DFT results

| Compound | Space group | System | Functional | Result | expt. |
|---|---|---|---|---|---|
| PtSe4V | No. 10 | - | vdW-DF-cx | cell volume per atom 21.0 Å^3/atom | - |
| willemite-II silicon nitride | No. 220 | -2% uniaxial strain along [111] | LDA | cell volume per atom 9.4 Å^3/atom | unstrained Si3N4 (P63/m): volume = 10.39 Å³/atom (200 K, diffraction) |
| GaGe2V | No. 186 | - | r²SCAN | density of states N(E) averaged over approximately EF ± 0.2 eV 0.540 states/eV per atom | - |
| Ge5Sn | No. 12 | +1% biaxial strain in the (001) plane | PBE | cell volume per atom 26.2 Å^3/atom | - |
| Nd2CuO4 (neodymium cuprate) | No. 139 | -0.75% biaxial strain in the (001) plane | r²SCAN | net spin moment 0.82 μB/atom | - |
| Ni2O4Zn spinel | - | - | r²SCAN | net spin moment 0.29 μB/atom | - |
| Ge3Pd3PtSi | No. 6 | - | PBE | shortest center-to-vertex distance in the Ge coordination polyhedron 2.524 Å; longest Ge bond length in the first coordination shell 2.982 Å | - |
| MoN2W | No. 25 | -1.5% uniaxial strain along [100] | r²SCAN | longest W bond length in the first coordination shell 2.185 Å; ⟨ε⊥⟩ 0.356 % | - |
| GeO4Si | No. 14 | -0.75% uniaxial strain along [001] | PET-OMAD-S (machine-learned potential) | cell volume per atom 8.6 Å^3/atom | - |
| C14GeSn | No. 38 | - | SevenNet-0 (machine-learned potential) | lowest zone-center optical phonon frequency (negative if imaginary) 162.3 cm-1 | - |
| Nb (niobium) | - | - | PBE | density of states N(E) averaged over approximately EF ± 0.2 eV 1.548 states/eV per atom; mean Fermi velocity ⟨vF⟩ 5.506 10⁵ m/s | - |
| Al5InO12W | No. 1 | +1% biaxial strain in the (001) plane | PBE | conduction-band effective mass 2.98 m0 | - |